With r2SCAN, we obtain for ilmenite-type MnGeO3 (space group R-3) (-1.5% biaxial strain in the (0001) plane, other dimensions held) a largest single-site spin moment (m$_{max}$) of 4.490 μ_B, a strain energy of 7.913 meV per atom and a mean in-plane stress (negative in compression) of -7.936 GPa. In experiments on unstrained MnGeO3 (R-3), the ordered moment is 4.6 μB (for Mn, 4.2 K, time-of-flight neutron powder diffraction).
Calculations on BaGdO6I (space group P312) with r²SCAN+SOC yield a largest single-site spin moment (m$_{max}$) of 6.686 μ_B and a largest absolute orbital contribution to an atom's magnetic moment of 0.006 μ_B.
With PBE, we obtain for Re$_4$Mn$_9$Co (space group P6$_3$/mmc, hexagonal) a largest single-site spin moment (m$_{max}$) of 3.010 μ_B.
With PBE0-1/3, we obtain for BaMnSb$_2$O$_8$ (space group C2/m, monoclinic) (spins up-up-down) a largest single-site spin moment (m$_{max}$) of 2.990 μ_B and an energy relative to the ferromagnetically initialized state of -1.509 meV per Mn atom.
With PBEsol, we obtain for KMnCl$_3$ (potassium manganese trichloride) (space group Pm$\bar{3}$m, cubic) (-3% biaxial strain in the (111) plane) a largest single-site spin moment (m$_{max}$) of 4.125 μ_B, a strain energy of 10.34 meV per atom and a mean in-plane stress (negative in compression) of -2.082 GPa. When unstrained KMnCl3 (β, Pnma) is measured, the ordered moment is 3.78 μB (for Mn, spiral magnetic structure).
With PBEsol+U, we obtain for Li2MnGeSe4 (space group I-42m) (spins up-up-down) a largest single-site spin moment (m$_{max}$) of 4.579 μ_B and an energy relative to the ferromagnetically initialized state of -1.955 meV per Mn atom.
With PBEsol, we obtain for MnIn$_2$S$_2$Se$_2$ (space group C2, monoclinic) (spins 120° spiral) a largest single-site spin moment (m$_{max}$) of 4.136 μ_B and an energy relative to the ferromagnetically initialized state of -14.33 meV per Mn atom.
With AM05, we obtain for Mn$_2$NiZnC (space group P4/mmm, tetragonal) (spins 120° spiral) a largest single-site spin moment (m$_{max}$) of 1.689 μ_B.
With MGGAC, we obtain for Ti$_4$IrCo (space group P4/mmm, tetragonal) (remark: doubtful) a largest single-site spin moment (m$_{max}$) of 1.221 μ_B.
Calculations on C8H20AsLiO4 (space group C2/c) with rVV10 (remark: doubtful: the result may have an error that comes from the set-up or the analysis) yield a largest single-site spin moment (m$_{max}$) of 0.992 μ_B.
With r2SCAN, we obtain for Sr8RuRhO12 (space group R-3) a largest single-site spin moment (m$_{max}$) of 1.970 μ_B.
With HSE06, we obtain for AgTlMnTe$_2$ (space group F222, orthorhombic) a largest single-site spin moment (m$_{max}$) of 4.435 μ_B.
With vdW-DF-C09, we obtain for Sr3MgFe2O9 (space group P-3m1) (-1.5% biaxial strain in the (0001) plane) a largest single-site spin moment (m$_{max}$) of 2.146 μ_B.
Calculations on O (oxygen) (space group P4$_1$2$_1$2, tetragonal) (at 6 GPa) with r²SCAN+D3(BJ) yield a largest single-site spin moment (m$_{max}$) of 0.837 μ_B.
Calculations on InTi$_4$NiSe$_8$ (space group F$\bar{4}$3m, cubic) with HSE06 yield a largest single-site spin moment (m$_{max}$) of 0.559 μ_B.
With LDA, we obtain for PbMoF6 (space group P312) (-1.5% uniaxial strain along [0001]) a largest single-site spin moment (m$_{max}$) of 1.625 μ_B.